Computed values

Task: estimate the r2SCAN result for an ordered InSe0.5S0.5(100) slab (P2/m) (film 18.5 angstroms in thickness) (remark: doubtful).
Answer: work function 5.4 eV

Task: estimate the PBEsol result for the (110) surface of CoPtCu (P4mm) (7.6 Å film).
Answer: surface energy 2.2 J/m2

Q: What does r2SCAN give for In5Al3Sb8 (Pm)?
A: The lattice constant a is 7.848 Å, the lattice constant b is 4.533 Å and the lattice constant c is 15.04 Å.

Task: estimate the HSE06 result for Cu4LaO4S2Sb3Se2 (I4mm).
Answer: energy of mixing from Cu2Sb2O2SSe and Cu2La2O2SSe in the P4mm structure -30.13 meV/atom

Task: estimate the PBEsol result for AlSb2Sr6 (P-62m).
Answer: density of states within about 0.2 eV of the Fermi level 0.854 states/eV per atom

Task: estimate the PBEsol result for a CsHg2InSe4(010) slab (I222) (film 12.6 angstroms in thickness).
Answer: electron affinity 4.0 eV

Task: estimate the r2SCAN result for Mg3ZnO4 (Imm2).
Answer: formation energy -2.6 eV/atom

Q: What does HSE06+D3(BJ) give for a neutral Ga vacancy (site 1 of 8) in Ga8Se3S5 (P1) (32-atom cell) (remark: doubtful)?
A: The net spin moment of the cell is 1 μB.

Task: estimate the HSE06 result for substitutional Sb on the Co site in CoV3 (Pm-3n) (1/8 substitution).
Answer: density of states within about 0.4 eV of the Fermi level 0.666 states/eV per atom

Q: What does SG4 give for a neutral Nb-on-W antisite in C6Nb2Si3W (P3m1) (48 atoms per supercell, pure elements as reference) (remark: doubtful: it includes the strain energy of another functional's geometry)?
A: The formation energy is -1.1 eV.

Q: What does LDA give for substitutional Mn on the Cr site in a sheet of CrPS3Te (1/6 substitution)?
A: The work function is 5.3 eV.

Q: What does HISS give for a Mo5Ta4Ti(110) slab (P4/mmm) (film 9.0 angstroms in thickness)?
A: The density of states within about 0.2 eV of the Fermi level is 0.610 states/eV per atom.

Task: estimate the TASK result for an ordered GaP0.4Sb0.6(11-20) slab (R3m) (film 4.1 angstroms in thickness).
Answer: calculated band gap 2.0 eV
Experiment gives GaP0.4Sb0.6 (alloy, zinc blende, F-43m) a band gap of 1.04 eV (film, 300 K, spectroscopic ellipsometry).

Q: What does r2SCAN give for an As2FeNb6(10-10) slab (P-62m) (film 6.1 angstroms in thickness)?
A: The work function is 4.2 eV.

Q: What does LAK give for CaO4Y (Cm) (remark: doubtful: the average over energy may be far from the value at the Fermi level itself, and can even change the other way)?
A: The density of states within about 0.4 eV of the Fermi level is 0.905 states/eV per atom.

Task: estimate the HSE06 result for the neutral O vacancy (site 3 of 8) in Ag2Mo3O16Te3 (C2) (24-atom supercell).
Answer: calculated gap between filled and empty levels 2.095 eV and net spin moment of the cell 2 μB